DFT results

compound, symmetry, system, lab value, theory, remark, result
CdO, Fm-3m, "(001) surface, 4.7 Å film", -, r²SCAN+D3(BJ), -, electron affinity (EA) 4.60 eV
GeSc2SeTe3, Imm2, "neutral Sc vacancy (next to 2 Se and 4 Te), 35-atom cell, from the pure elements", -, AM05, doubtful: it includes the strain energy of another functional's geometry, E_f 4.01 eV
(110) CsCl-type RuSi surface, Pm3̄m, 8.3 Å film, -, PW91, -, work function φ 4.77 eV
(101̄0) β-Nb₂N surface, -, 9.1 Å film, -, GGA-PBEsol, -, E_surf 3.01 J m-2
WMoTe₄, Cm, "nanosheet, 1 layer", -, AM05, -, electron affinity (EA) 3.62 eV
cubic diamond (C), -, "(110)-oriented surface, 13.8 Å film, hydrogen-capped", "bulk C (diamond, Fd-3m): smallest direct gap = 7.3 eV (Γ25'v to Γ15c)", HSE06@PBE, -, calculated smallest valence-to-conduction band gap at the same k-point 2.719 eV
Ni₃Al₂Sb₂, Cm, -, -, GGA-PBE, -, density of electronic states g(E) within roughly 0.2 eV on either side of the Fermi level 0.422 states/eV per atom
Ag₂ZnSiO₄, Pc, "Ge_Si center, 1 in 4", -, HSE06@PBE, -, calculated largest energy gap near the Fermi level 1.992 eV; calculated energy separation between the highest filled and lowest empty states 1.992 eV
MgCdS₂, -, "(112̄0)-oriented slab, about 8 Å thick ({110} on the underlying cubic axes), with Se for the outermost S", -, HSE06@PBE, -, electron affinity (EA) 3.63 eV
(010) LiCaN surface, Pnma, 3.6 Å film, -, r²SCAN, -, E_surf 0.90 J m-2
Ge₂STe, R3m, "Ge_Te⁰ center, 28-atom cell, from the pure elements", -, r²SCAN, doubtful: it includes the strain energy of another functional's geometry, E_f 1.61 eV
MgCd2S2Se, P3m1, "P substituting for S (site 4 of 4), 6.25% P", -, GGA-PBE, -, unit-cell parameter a 4.197 Å; cell length c 20.68 Å; average distance from the dopant site to its 4 nearest neighbors 2.545 Å; relative change in volume per atom 0.106 %
NbMoS₄, P6̄m2, "V_Mo⁰ center, 24-atom cell, from the pure elements", -, GGA-PBEsol, doubtful: it includes the strain energy of another functional's geometry, E_f 6.91 eV
BiSbTe₃, -, "V_Te⁰ center (next to 1 Bi and 2 Sb) in a sheet, 20-atom cell", -, GGA-PBEsol, -, thickness t measured between outermost atomic centres 7.377 Å; mean outward relaxation of the nearest neighbours around the defect -0.054 Å; maximum displacement of a host atom from its unrelaxed position 0.117 Å
BN, P6̄m2, "nanosheet, 4 layers", "BN (P-6m2): optical gap = 6.15 eV (nanostructure, 1 layer, 4 K, deep-UV reflectance contrast)", HSE06@PBE, -, calculated band gap 5.68 eV
(110) Co₂ZnSn surface, P4/mmm, 4.3 Å film, -, RPBE, -, magnetization M 0.65 μ_B/atom
GeSi₃O₈, Pmmm, "In_Si center (site 2 of 3), 1 in 12", -, GGA-PBEsol, doubtful, ΔE_sub 6.46 eV
(001) NbW surface, Cmme, 9.2 Å film, -, GGA-PBE, -, density of electronic states g(E) within roughly 0.2 eV on either side of the Fermi level 0.725 states/eV per atom
SnPtS₂Se₂, C2/m, "nanosheet, 1 layer", -, r²SCAN+rVV10+SOC, -, electron affinity (EA) 4.78 eV
(100) NaLiAsPN₄ surface, I4̄, 12.4 Å film, -, GGA-PBE, -, IP 4.49 eV
SnBiSbTe₄, R3m, "V_Sb⁰ center, 28-atom cell, from the pure elements", -, rev-vdW-DF2, -, E_f 1.49 eV
CdZnSSe, R3m, "substitutional boron on the zinc site (next to 4 S), 1/8 substitution", -, SevenNet-l3i5+D3(BJ) (machine-learned potential), -, ΔE_sub 2.33 eV
(100) orthorhombic SrHfO₃ surface, Pnma, 5.8 Å film, -, vdW-DF-C09, -, electron affinity (EA) 1.30 eV
ZnCd₂F₂Br₄, I4/mmm, -, -, LDA, doubtful: the cell and its end members may not have kept one structure, "energy of mixing ΔE_mix (reference states: Cd₃F₂Br₄ and Zn₃F₂Br₄, both in space group I4/mmm) 31.79 meV/atom"
TiPdSi2, Pmc21, "(010) surface, 4.8 Å film", -, LDA, -, IP 4.78 eV
Rb₃Cr₂Cl₉, P6₃/mmc, "Se_Cl center (4-fold site), 1 in 18", -, GGA-PBEsol, -, total spin magnetic moment of the cell 11 μ_B; maximum atom-resolved spin moment 2.546 μ_B
K₃TaO₈, I4̄2m, -, -, HSE06@PBE, -, calculated largest energy gap near the Fermi level 5.516 eV; calculated energy separation between the highest filled and lowest empty states 5.516 eV
Hf₂Zr₂TiN₅, R3̄m, "B_N center (next to 3 Hf and 3 Zr), 20% B", -, PW91, -, density of electronic states g(E) within roughly 0.4 eV on either side of the Fermi level 0.405 states/eV per atom
WVS₄, Pmmn, "nanosheet, 2 layers", -, rev-vdW-DF2, -, total DOS at the Fermi energy 0.470 states/eV per atom
Ti₂Te₂P, R3̄m, "nanosheet, 3 layers", "bulk Ti2Te2P (rhombohedral tetradymite type, R-3m): band gap = 0 eV (metallic, no gap)", optB88-vdW, -, calculated band gap 0.00 eV
Na3VO4, I-42m, "(100) surface, 5.0 Å film", -, LDA, -, electron affinity (EA) 2.04 eV
(110) MoB₄ surface, Immm, 7.6 Å film, -, GGA-PBEsol, -, E_surf 2.30 J m-2